First-principles data

Within MS2, NiCo2Se4 (Fd-3m) (on the lattice of NiCo2S4) is found to have a near-Fermi-level density of states (DOS, window half-width ≈ 0.4 eV) of 0.334 states/eV per atom.
Gd3GaSb3 (Cmce) was studied in PBE+U, where its net magnetization equals 3.1 μB/atom.
MoN (P6_3/mmc) was studied in GGA-PBE, where its cell volume per atom equals 10 A^3/atom. Measurements on MoN (P63mc) find a volume of 10.01 Å³/atom (diffraction).
An atomically thin sheet of NbSeTe was studied in GGA-PBEsol, where its formation enthalpy equals -0.6 eV per atom.